DFT results

ZnO (Pnma) | PET-OMAD-S (machine-learned potential) | volume: 12.1 Å³/atom [experimental value: ZnO (P63mc): volume 11.90 Å³/atom (293 K, diffraction)]
Ti₄TaAl₅ (P2/m, no. 10) | EAM (force field) | volume: 17.5 Å³/atom